{"compound": "PbZrO3", "space_group": "P4mm", "method": "HSE03", "calculated E_gap [eV]": 2.98}
{"compound": "Ni3 Pd1 Si4", "space_group": "Pm", "system": "+2.25% biaxial strain in the (100) plane", "method": "DFT (PBE)", "a-axis lattice constant [Å]": 5.219, "b [Å]": 3.447, "unit cell dimension c [Å]": 5.918, "crystal density [g/cc]": 6.157, "average distance from each atom to its closest neighbor [Å]": 2.338, "d_min(Si–first shell) [Å]": 2.271}
{"compound": "Ge5 Si1", "space_group": "Imm2", "system": "+1.5% biaxial strain in the (001) plane", "method": "optB86b-vdW", "strain energy [meV atom⁻¹]": 3.619, "average in-plane stress (tensile positive) [GPa]": 1.668}
{"compound": "Ca1 F6 K2 Zn1", "space_group": "P4/mmm", "method": "PET-MAD-S 1.6 (machine-learned potential)", "volume per atom [Å³/atom]": 15.3}
{"compound": "Ca1 Sn1 Sr1", "space_group": "Pnma", "method": "DFT (PBEsol)", "crystal density [g/cc]": 4.037, "average distance from each atom to its closest neighbor [Å]": 3.254, "a-axis lattice constant [Å]": 8.302, "b [Å]": 5.132, "unit cell dimension c [Å]": 9.516, "average distance from the Sn site to its 9 nearest neighbors [Å]": 3.412, "measured": "a = 8.421, b = 5.168, c = 9.685 Å (single crystal, single-crystal X-ray diffraction, on the paper's own axes)"}
{"compound": "Al8 N3 P2 Sb3", "space_group": "P3m1", "method": "DFT (r2SCAN)", "heat of formation [eV/atom]": -0.36}
{"compound": "Cr1 Mo1 N4 W2", "space_group": "Cm", "method": "DFT (PBE)", "remark": "doubtful", "heat of formation [eV/atom]": -0.33}
{"compound": "As1 B5 Ga1 N5", "space_group": "P3m1", "method": "rev-vdW-DF2", "DOS within ~0.4 eV of EF [states/eV per atom]": 0.284}
{"compound": "α-Ta", "system": "+0.5% biaxial strain in the (001) plane", "method": "RPBE", "DOS within ~0.2 eV of EF [states/eV per atom]": 1.365, "average Fermi velocity [10⁵ m/s]": 5.766, "strain energy [meV atom⁻¹]": 0.558, "average in-plane stress (tensile positive) [GPa]": 1.025}
{"compound": "Co8 Ta3 Ti1", "space_group": "P3m1", "system": "+1.5% uniaxial strain along [0001]", "method": "DFT-LDA", "volume per atom [Å³/atom]": 11.9}
{"compound": "Ni1 Ru1 Si2", "space_group": "Pmn2_1", "method": "DFT (PBE)", "bulk modulus [GPa]": 194}
{"compound": "Ir3 Ni1 Si8", "space_group": "Pmmm", "method": "DFT (PBEsol)", "heat of formation [eV/atom]": -0.55}
{"compound": "AgCuBr2", "space_group": "P-4m2", "system": "on the lattice of AgCuCl2", "method": "PBE+D3(BJ)", "remark": "without LO-TO splitting", "highest-frequency Γ mode without LO–TO splitting [cm^-1]": 207}
{"compound": "Al2 Co3 Ni1", "space_group": "Amm2", "method": "SevenNet-l3i5 (machine-learned potential)", "heat of formation [eV/atom]": -0.37}
{"compound": "Ca5As3H", "space_group": "P63/mcm", "system": "+1% biaxial strain in the (0001) plane", "method": "DFT (PBE)", "volume per atom [Å³/atom]": 23.5}
{"compound": "ordered In0.5Ga0.5Se", "system": "two-dimensional (2D) nanosheet, -0.75% biaxial strain in its plane", "method": "HSE06+D3(BJ)", "calculated minimum direct band gap [eV]": 2.708}